First-principles data

## magnesium lead tin sulfide MgPb3SnS5 (Cm)
r2SCAN+rVV10 results
computed maximum bandgap in the neighbourhood of the Fermi energy: 0.547 eV
computed energy gap between occupied and unoccupied states: 0.547 eV

## potassium strontium beryllium fluoride K2SrBe2F8 (R-3m), substitutional aluminum impurity at the beryllium site (Al_Be), 1 out of 8
r2SCAN results
computed maximum bandgap in the neighbourhood of the Fermi energy: 7.588 eV
computed energy gap between occupied and unoccupied states: 0.000 eV

## ordered Sc0.125In0.375Ga0.5N (Pm), substitutional arsenic impurity at the nitrogen site (As_N) (site 8 of 8), 1 out of 16
HSE06 results
computed maximum bandgap in the neighbourhood of the Fermi energy: 1.399 eV
computed energy gap between occupied and unoccupied states: 1.399 eV

## calcium difluoride (CaF2) (Pnma), substitutional barium impurity at the calcium site (Ba_Ca), Ba doping level: 25%
HISS results
computed maximum bandgap in the neighbourhood of the Fermi energy: 10.27 eV
computed energy gap between occupied and unoccupied states: 10.27 eV
expt.: undoped CaF2 (Fm-3m): band gap 12.5 eV

## Gd2Ge2O7 (C2/m)
DD-RSH-CAM results
computed maximum bandgap in the neighbourhood of the Fermi energy: 7.338 eV
computed energy gap between occupied and unoccupied states: 7.338 eV
maximum spin magnetic moment on a single atom: 6.980 Bohr magnetons

## GeN4Si2 (P2_1/m)
HSE06 results
computed maximum bandgap in the neighbourhood of the Fermi energy: 5.315 eV
computed energy gap between occupied and unoccupied states: 5.315 eV

## GeNO7SiU2 (P1), dopants far apart
HSE06 results
remark: doubtful
computed maximum bandgap in the neighbourhood of the Fermi energy: 1.214 eV

## AsB4PSb2 (I-42m), substitutional tellurium impurity at the antimony site (Te_Sb), 1 out of 8
HSE06 results
computed maximum bandgap in the neighbourhood of the Fermi energy: 1.190 eV
computed energy gap between occupied and unoccupied states: 0.000 eV

## Hf4SSeTe6 (Pm), neutral O interstitial, 24-atom cell
HSE06+D3(BJ) results
computed maximum bandgap in the neighbourhood of the Fermi energy: 0.325 eV
computed energy gap between occupied and unoccupied states: 0.325 eV

## S7Se3Sn4Ti (P3m1), substitutional phosphorus impurity at the selenium site (P_Se) (site 1 of 3), P doping level: 11.1%
HSE06+D3(BJ) results
computed maximum bandgap in the neighbourhood of the Fermi energy: 0.777 eV
computed energy gap between occupied and unoccupied states: 0.000 eV

## ordered Cd0.125Hg0.75Zn0.125Se (P-42m), neutral antisite mercury on the selenium sublattice (Hg_Se) (next to 3 Hg and 1 Zn), 32 atoms/cell
HSE06 results
computed maximum bandgap in the neighbourhood of the Fermi energy: 0.258 eV
computed energy gap between occupied and unoccupied states: 0.258 eV

## Al6As5P (Cm), substitutional gallium impurity at the aluminum site (Ga_Al) (site 3 of 4), 1 out of 18
PBEsol results
computed maximum bandgap in the neighbourhood of the Fermi energy: 1.330 eV
computed energy gap between occupied and unoccupied states: 1.330 eV

## CdHg3S2Te2 (Amm2)
HSE06 results
computed maximum bandgap in the neighbourhood of the Fermi energy: 0.256 eV
computed energy gap between occupied and unoccupied states: 0.256 eV

## FHNiO (R3m), substitutional bismuth impurity at the nickel site (Bi_Ni), 1 out of 7
mTASK results
computed maximum bandgap in the neighbourhood of the Fermi energy: 2.979 eV
computed energy gap between occupied and unoccupied states: 0.065 eV

## BaMg2O8P2 (R-3), substitutional arsenic impurity at the phosphorus site (As_P), As doping level: 25%
HSE06 results
computed maximum bandgap in the neighbourhood of the Fermi energy: 6.683 eV
computed energy gap between occupied and unoccupied states: 6.683 eV

## mcbirneyite (copper(II) orthovanadate), substitutional ruthenium impurity at the vanadium site (Ru_V), 1 out of 4
M06-SX results
remark: doubtful
computed maximum bandgap in the neighbourhood of the Fermi energy: 2.006 eV
computed energy gap between occupied and unoccupied states: 2.006 eV
total spin magnetic moment of the cell: 1 Bohr magnetons
maximum spin magnetic moment on a single atom: 0.788 Bohr magnetons
expt.: undoped Cu3V2O8 (P-1): band gap 2.18 eV (powder, diffuse reflectance)

## tetragonal hafnium dioxide, substitutional gadolinium impurity at the hafnium site (Gd_Hf), 1 out of 8
DD-r2SCANH results
computed maximum bandgap in the neighbourhood of the Fermi energy: 6.349 eV
computed energy gap between occupied and unoccupied states: 0.000 eV
total spin magnetic moment of the cell: 6 Bohr magnetons
maximum spin magnetic moment on a single atom: 6.782 Bohr magnetons
expt.: undoped HfO2 (phase not stated): band gap 5.8 eV (approximate value)

## ordered Sc0.5Ga0.25Al0.25N (I-4), neutral nitrogen interstitial (N_i), 32 atoms/cell
PBEsol results
computed maximum bandgap in the neighbourhood of the Fermi energy: 0.963 eV
computed energy gap between occupied and unoccupied states: 0.271 eV

## Ga5Al3Sb8 (Amm2), B substituting for Al (site 2 of 2), 1 in 6
HSE06 results
computed maximum bandgap in the neighbourhood of the Fermi energy: 0.866 eV
computed energy gap between occupied and unoccupied states: 0.866 eV

## BaTiO3 (Amm2)
r2SCAN+D3(BJ) results
computed maximum bandgap in the neighbourhood of the Fermi energy: 2.598 eV
computed energy gap between occupied and unoccupied states: 2.598 eV
expt.: BaTiO3 (tetragonal, P4mm): band gap 3.2 eV (approximate)

## cesium bismuth bromide CsBi2Br7 (P-1)
HSE06 results
computed maximum bandgap in the neighbourhood of the Fermi energy: 3.841 eV
computed energy gap between occupied and unoccupied states: 3.841 eV

## lead gold iodide Pb2AuI7 (P-1), neutral vacancy on the iodine sublattice (V_I) (site 4 of 4), 30 atoms/cell
LDA results
computed maximum bandgap in the neighbourhood of the Fermi energy: 0.950 eV
computed energy gap between occupied and unoccupied states: 0.000 eV

## HgC4N2H4Br2 (C2/m), neutral vacancy on the bromine sublattice (V_Br), 26 atoms/cell
HSE06+D3 results
computed maximum bandgap in the neighbourhood of the Fermi energy: 1.368 eV
computed energy gap between occupied and unoccupied states: 1.013 eV
total spin magnetic moment of the cell: 1 Bohr magnetons
maximum spin magnetic moment on a single atom: 0.399 Bohr magnetons

## KNa2Au3As2 (R-3m)
r2SCAN-L results
computed maximum bandgap in the neighbourhood of the Fermi energy: 0.513 eV
computed energy gap between occupied and unoccupied states: 0.513 eV

## Bi2O2Se (I4/mmm), Ag substituting for Bi, 1 in 10
DD-RSH-CAM results
computed maximum bandgap in the neighbourhood of the Fermi energy: 0.816 eV
computed energy gap between occupied and unoccupied states: 0.509 eV

## H2O13Ti6 (C2/m), neutral vacancy on the hydrogen sublattice (V_H), 42 atoms/cell
HSE06 results
computed maximum bandgap in the neighbourhood of the Fermi energy: 2.510 eV
computed energy gap between occupied and unoccupied states: 2.110 eV
total spin magnetic moment of the cell: 1 Bohr magnetons
maximum spin magnetic moment on a single atom: 0.768 Bohr magnetons

## eulytite (bismuth orthosilicate), substitutional zinc impurity at the bismuth site (Zn_Bi), 1 out of 8
HSE06 results
computed maximum bandgap in the neighbourhood of the Fermi energy: 5.036 eV
computed energy gap between occupied and unoccupied states: 0.000 eV
total spin magnetic moment of the cell: 1 Bohr magnetons
maximum spin magnetic moment on a single atom: 0.067 Bohr magnetons
expt.: undoped Bi4Si3O12 (I-43d): optical gap 4.35 eV (single crystal, transmission cut-off wavelength)

## BSSe (P-1), substitutional antimony impurity at the selenium site (Sb_Se), 1 out of 12
HSE06+D3(BJ) results
computed maximum bandgap in the neighbourhood of the Fermi energy: 1.081 eV
computed energy gap between occupied and unoccupied states: 1.081 eV
total spin magnetic moment of the cell: 1 Bohr magnetons
maximum spin magnetic moment on a single atom: 0.179 Bohr magnetons

## As4GaIn5P2 (P3m1)
HSE12 results
computed maximum bandgap in the neighbourhood of the Fermi energy: 0.738 eV
computed energy gap between occupied and unoccupied states: 0.738 eV

## cubic barium tin oxide, substitutional platinum impurity at the tin site (Pt_Sn), 1 out of 7
DSH results
computed maximum bandgap in the neighbourhood of the Fermi energy: 3.937 eV
computed energy gap between occupied and unoccupied states: 3.937 eV
expt.: undoped BaSnO3 (Pm-3m): band gap 3.0 eV

## Bi2Cl2MgMnS4 (C2/m)
LDA results
remark: not the ground state
computed maximum bandgap in the neighbourhood of the Fermi energy: 0.836 eV
computed energy gap between occupied and unoccupied states: 0.836 eV

## AgBF4 (Cmcm), Cl substituting for F (site 1 of 2), 1 in 24
HSE06 results
computed maximum bandgap in the neighbourhood of the Fermi energy: 4.842 eV
computed energy gap between occupied and unoccupied states: 4.842 eV